In the lab, bulk GeS (Pnma) shows a smallest direct gap of 1.6 eV (single crystal, room-temperature absorption). Within DFT-LDA, a sheet of orthorhombic GeS [Pnma] (1 layer) is found to have a calculated minimum vertical band gap of 1.799 eV. Within r2SCAN+rVV10, an ultrathin sheet of ordered Sn₀.₅Ge₀.₅Se (remark: doubtful) is found to have an E_vac − E_CBM of 3.69 eV.